Within DFT (LDA), a sheet of CoMoS2Se2 in Cm (2 layers) is found to have a cleavage energy of 0.40 J/m2.
Within SevenNet-0 (machine-learned potential), Fe4Ni in Fmmm is found to have a bulk modulus of 70 GPa. Measurements on Fe0.8Ni0.2 (alloy, ε (hcp), P63/mmc) find a bulk modulus of 171.8 GPa (high-pressure phase, extrapolated to zero pressure, diamond-anvil XRD).
The (001) surface of Ag2CO3 in P21/m (15.0 Å film) was studied in DFT-PBE, where its surface energy equals 0.31 J/m2.
Within PBEsol+D3(BJ), In3AlSb2As2 in Pmm2 (remark: doubtful: it includes the strain energy of another functional's geometry) is found to have an energy of mixing from In3AlSb4 and In3AlAs4 in the Pmm2 structure of 23.79 meV/atom.
Within PBE+D3(BJ), a nanosheet of PbTiBr6 in R3 (4L) (remark: doubtful) is found to have an electron affinity of 5.63 eV.
Within WC, a neutral zinc-on-vanadium antisite defect in VZn3 in Pm-3m (32-atom simulation cell) is found to have a density of states within about 0.4 eV of the Fermi level of 0.488 states/eV per atom.
Within PW91, the (100) surface plane of Ga2Al3P3As2 in Imm2 (4.0 Å slab) is found to have an electron affinity of 3.69 eV.
The (100) surface plane of GeTiO4 in P-421m (6.8 Å slab) was studied in DFT (LDA), where its electron affinity equals 6.03 eV.
AlGaP2 in P-4m2 was studied in GFN1-xTB (tight binding), where its highest zone-centre vibration of the computed cell equals 368.3 cm⁻¹ and its energy of mixing from GaP and AlP in the F-43m structure equals -46.37 meV/atom.
An arsenic-on-sulfur substitution in a sheet of WS2 (tungsten disulfide) (7.14% As-doped) was studied in DFT-PBE, where its work function equals 5.76 eV.
Within PBE0, a neutral selenium vacancy (site 3 of 3) in Mo2Se3Te in P3m1 (24-atom simulation cell) is found to have a theoretical widest gap near the Fermi level of 1.180 eV and a theoretical gap between filled and empty levels of 1.180 eV. In experiments on Mo2Se3Te (alloy, P63/mmc), the optical gap is 1.42 eV (1 layer, photoluminescence peak).
Within DFT-r2SCAN, the (0001) surface plane of hcp silver in P63/mmc (7.1 Å slab) is found to have a density of states within about 0.2 eV of the Fermi level of 0.285 states/eV per atom.
Au (gold) was studied in DFT (LDA), where its lattice constant a equals 4.055 Å, its density equals 19.62 g/cm³, its mean distance to the nearest neighbour equals 2.867 Å and its mean distance from Au to its 12 nearest neighbours equals 2.867 Å. When it is measured, a = 4.08 Å (fcc) and the density is 19.32 g/cm³ (fcc, 273 K).
Within DFT-r2SCAN, the (110) surface plane of CoCu2Ti in P4mm (4.3 Å slab) is found to have a density of states within about 0.2 eV of the Fermi level of 0.600 states/eV per atom.
Within DFT-PBE, the (100) surface plane of Fe2GeSi in P21 (13.7 Å slab) is found to have a density of states within about 0.2 eV of the Fermi level of 0.918 states/eV per atom, a spin polarisation near the Fermi level of -50.96 % and a largest spin moment on one atom of 2.004 μB.
Within DFT-PBEsol, Cd5S4Se in R3m is found to have a formation energy of -0.62 eV/atom.
Within DFT-r2SCAN, a bismuth-on-tellurium substitution (site 2 of 3) in Mg4STe3 in P3m1 (substituted fraction x = 1/12) (remark: doubtful: the moment doesn't fit the electron count, so bands are partly filled on this k-mesh) is found to have a theoretical widest gap near the Fermi level of 1.184 eV and a theoretical gap between filled and empty levels of 0.000 eV.
PtPd3Ni2Si3 in Amm2 was studied in DFT-PBEsol, where its formation energy equals -0.72 eV/atom.
The (0001) surface plane of Pt3In2 in P63/mmc (6.9 Å slab) was studied in DFT-r2SCAN, where its work function equals 4.72 eV.
Within DFT-PBEsol, a neutral oxygen vacancy (3-fold site) in polar orthorhombic hafnia in Pca21 (24-atom simulation cell) is found to have a mean outward shift of the defect site's first shell of neighbours of 0.002 Å and a largest shift of a host atom of 0.072 Å.
The (110) surface plane of chalcopyrite NaPN2 in I-42d (7.0 Å slab) was studied in DFT-r2SCAN, where its electron affinity equals 2.11 eV.
Within ADP (force field), the (111) surface plane of Nb (niobium) (10.5 Å slab) is found to have a surface energy of 2.04 J/m2. As measured, Nb (Im-3m) has a mean surface energy of 2.21 J/m² (at melting point, in vacuum, zero creep).
A gallium-on-silicon substitution (site 3 of 3) in Sn2GeSi5 in Cmm2 (substituted fraction x = 1/20) was studied in DFT-r2SCAN (remark: doubtful: it includes the strain energy of another functional's geometry), where its substitution energy equals 0.03 eV.
TiSiO4 (titanium orthosilicate) in Cmmm was studied in DFT (LDA), where its transverse speed of sound in a polycrystal equals 5.916 km/s and its elastic Debye temperature equals 946.0 K.
Within BLYP+D3(BJ), a film, in (110) orientation, of AlAs (aluminum arsenide) (t ≈ 10 Å, outermost As atoms replaced with Sb) is found to have an electron affinity of 3.82 eV.
A fluorine-on-oxygen substitution (next to 4 Sn) in SnGeO2 in P4/nmm (substituted fraction x = 1/16) was studied in SevenNet-l3i5 (machine-learned potential) (remark: doubtful: it includes the strain energy of another functional's geometry), where its substitution energy equals -0.35 eV.
The (110) surface plane of TiCo2Al2 in I4mm (7.9 Å slab) was studied in DFT-PBEsol, where its theoretical band gap equals 0.00 eV.
Within rSCAN, the (100) surface plane of Pt2GeSi in Pmn21 (9.1 Å slab) (remark: doubtful: it includes the strain energy of another functional's geometry) is found to have a surface energy of 1.36 J/m2.
Within DFT-r2SCAN, the (0001) surface plane of D019 yttrium trialuminide (6.8 Å slab) is found to have a theoretical band gap of 0.00 eV.
Within WC, the (100) surface plane of Li3PS2Se2 in P-421m (15.4 Å slab) (remark: doubtful: it includes the strain energy of another functional's geometry) is found to have a surface energy of 0.24 J/m2.
Hf2TiGeO8 in Pmmm was studied in DFT-PBEsol (remark: doubtful: it includes the strain energy of another functional's geometry), where its formation energy equals -2.91 eV/atom.
Within MACE-MPA-0+D3(BJ) (machine-learned potential), In6Te2Se3S in Cm is found to have a shear modulus (Hill average) of 12.59 GPa and a Young's modulus (Hill average) of 31.90 GPa.